Computed values

monoclinic ordered Sn<sub>0.25</sub>Ge<sub>0.75</sub>S<sub>0.5</sub>Se<sub>0.5</sub> (space group Pm, #6), ε = +2.4% along [010], all other strain components zero by DFT (PBE) -> calculated energy gap 0.97 eV
monoclinic ordered Ge<sub>0.125</sub>Si<sub>0.875</sub> (space group C2/m, #12), +1.5% (010) biaxial strain, out-of-plane dimension fixed by HSE06@PBE -> calculated energy gap 1.07 eV
monoclinic Hf<sub>3</sub>Sn<sub>4</sub>GeN<sub>8</sub> (space group Pm, #6), (100) plane strained biaxially by +1% by DFT (LDA) (remark: doubtful: the k-points may have missed a band edge, or a crossing of bands) -> calculated energy gap 1.30 eV
trigonal ordered Hg<sub>0.25</sub>Zn<sub>0.75</sub>S (space group P3m1, #156) by DFT (PBEsol) -> calculated energy gap 0.83 eV
tetragonal lead(II) titanate (PbTiO<sub>3</sub>) (space group P4mm, #99), (100) plane strained biaxially by +3.6% by hybrid DFT (HSE06) -> calculated energy gap 2.80 eV
tetragonal Hf<sub>2</sub>YCsO<sub>6</sub> (space group P4/mmm, #123) by HSE06@PBE -> calculated energy gap 4.73 eV
Ge3SeTe2 (space group C2/m), at 3 GPa by HSE03 -> calculated energy gap 0.24 eV
orthorhombic Pd<sub>3</sub>TaTi<sub>2</sub>Si<sub>3</sub> (space group Amm2, #38), applied [010]–[100] shear of +1.5% by DFT (PBE) -> calculated energy gap 0.00 eV
monoclinic zirconium(IV) oxide (ZrO<sub>2</sub>) (space group C2/m, #12) by HSE06@PBE -> calculated energy gap 6.35 eV [measured: ZrO2 (P21/c): band gap = 5.5 eV]
rock-salt lanthanum monoarsenide, uniaxial strain ε = +0.5% along [111] by DFT (PBEsol) -> calculated energy gap 0.00 eV
rhombohedral Ta<sub>3</sub>BaO<sub>6</sub> (space group R3m, #160) by DFT (r2SCAN) -> calculated energy gap 0.00 eV
cubic GaMn<sub>3</sub> (space group Pm-3n, #223), uniaxial strain ε = -0.5% along [111] by DFT (PBEsol) -> calculated energy gap 0.00 eV [measured: unstrained GaMn3 (tetragonal DO22, I4/mmm): band gap = 0 eV (a metal, no gap)]